DFT results

Task: estimate the G0W0@r2SCAN result for K2CuNbS4 (potassium copper niobium sulfide) [No. 70] (at the r2SCAN+rVV10 geometry).
Answer: theoretical band gap E_g 3.25 eV

Q: What does PBE0 give for Bi2O2Se [No. 139] (structure from r2SCAN relaxation)?
A: The theoretical band gap E_g is 1.70 eV.

Q: What does B3LYP give for BaB6 [Pm-3m]?
A: The C33 is 380 GPa, the C44 is 110 GPa and the C66 is 110 GPa.

Task: estimate the r2SCANh result for kesterite Cu2ZnGeS4 [I-4].
Answer: theoretical minimum direct band gap 1.82 eV
Experiment gives it a band gap of 2.25 eV (single crystal, spectroscopic ellipsometry at room temperature).

Task: estimate the DD-RSH-CAM with spin-orbit coupling result for antiferroelectric orthorhombic NbNaO3 [No. 57] (structure from r2SCAN relaxation).
Answer: theoretical minimum direct band gap 4.89 eV
Experimentally, it has a smallest direct gap of 4.45 eV (295 K, spectroscopic ellipsometry).

Q: What does BLYP give for Cs2Ag2TiS4 (cesium silver titanium sulfide) [No. 132]?
A: The theoretical minimum direct band gap is 1.87 eV.

Q: What does revPBE give for sillenite-type Bi12SiO20?
A: The theoretical band gap E_g is 2.49 eV.
Experimentally, it has a band gap of 3.25 eV (300 K, photocurrent excitation).

Q: What does BLYP give for CdSiP2 [I-42d]?
A: The cell length a is 5.817 Å and the c is 10.770 Å.
When CdSiP2 (I-42d) is measured, a = 5.678, c = 10.431 Å (chalcopyrite, 298 K).

Task: estimate the r2SCAN0 result for NdVO4 [I41/amd] (on the r2SCAN structure) (remark: 4f levels left out).
Answer: theoretical band gap E_g 5.57 eV
Experimentally, NdVO4 (I41/amd) has an optical gap of 3.72 eV (at room temperature, by reflectance and optical absorption, on a single crystal).

Task: estimate the rVV10 result for zircon-type VGdO4.
Answer: C33 288 GPa, C44 42.0 GPa and C66 13.4 GPa

Task: estimate the r2SCAN+D4 result for YAG (Al5Y3O12) [No. 230].
Answer: formation energy from the elements -3.63 eV atom⁻¹
As measured, Al5Y3O12 (Ia-3d) has a formation enthalpy of -3.719 eV/atom (298 K, calorimetry).

Q: What does r2SCAN, corrected for spin-orbit coupling give for CuHgSe2O6 [No. 14]?
A: The formation energy from the elements is -0.74 eV atom⁻¹.

Task: estimate the SCAN result for pyrite-type MnTe2.
Answer: Mn spin moment 4.34 μ_B
Experiment gives MnTe2 (Pa-3) an ordered moment of 5 μB (pyrite, for Mn).

Q: What does optB88-vdW give for NaCl (sodium chloride)?
A: The modulus of elasticity in shear (isotropic) is 16.8 GPa, the aggregate Young's modulus is 41.9 GPa, the Poisson coefficient ν in the isotropic approximation is 0.246, the C11 is 60.2 GPa, the C12 is 11.0 GPa and the C13 is 11.0 GPa.
Experiment gives it a shear modulus of 14.7 GPa, a Young's modulus of 40 GPa (rock salt), a Poisson's ratio of 0.25 (cubic, polycrystal, 293 K), a C11 of 49.11 GPa (halite, single crystal, 298 K) and a C12 of 13 GPa (rock-salt, 298 K).

Task: estimate the revPBE result for Ba2YCu4O8 (barium yttrium copper oxide) [No. 65].
Answer: cell length a 3.914 Å, unit-cell edge length b 27.959 Å and c 3.908 Å
When it is measured, a = 3.868, b = 27.15, c = 3.834 Å (11 K, diffraction, on the paper's own axes).

Task: estimate the BEEF-vdW result for the Ca-Zn compound CaZn2 [No. 74].
Answer: C33 60.4 GPa, C44 20.8 GPa and C66 15.3 GPa